Calculated properties

GeSe<sub>2</sub>O<sub>6</sub> (P2<sub>1</sub>/c), -0.5% biaxial strain in the (100) plane | r2SCAN | volume 14.0 Å³/atom
δ′-niobium(III) nitride (P6<sub>3</sub>/mmc), -0.8% uniaxial strain along [0001] | r2SCAN | volume 10.6 Å³/atom; vs experimental value: unstrained NbN (P63/mmc): volume 10.55 Å³/atom (diffraction)
In<sub>4</sub>Al<sub>4</sub>NAs<sub>7</sub> (R3m) | PBEsol | volume 23.7 Å³/atom
Ca<sub>2</sub>MnO<sub>3</sub> (Immm) | LDA | volume 12.0 Å³/atom
ordered BeTe<sub>0.75</sub>Se<sub>0.25</sub> (Amm2) | AM05 | volume 21.9 Å³/atom
Sn<sub>2</sub>AsS (R-3m), -3.6% uniaxial strain along [11-20] | PBEsol | volume 23.1 Å³/atom
NbSiAs (P4/nmm), -2% biaxial strain in the (110) plane | MACE-MPA-0 (machine-learned potential) | volume 16.0 Å³/atom; vs experimental value: unstrained NbSiAs (P4/nmm): volume 16.04 Å³/atom (diffraction)
ordered In<sub>0.5</sub>Ga<sub>0.5</sub>VO<sub>4</sub> (C2/m) | r2SCAN | volume 12.5 Å³/atom
lead disulfide (PbS<sub>2</sub>) (Pa-3) | r2SCAN | volume 27.7 Å³/atom
B7NSb6 (R3) | r2SCAN | volume 15.9 Å³/atom
Y₂SeSTe (Imm2, #44) | PBEsol | volume 30.0 Å³/atom
ordered Y<sub>3</sub>HgAl<sub>0.5</sub>In<sub>1.5</sub> (I4mm) | r2SCAN+SOC | volume 25.6 Å³/atom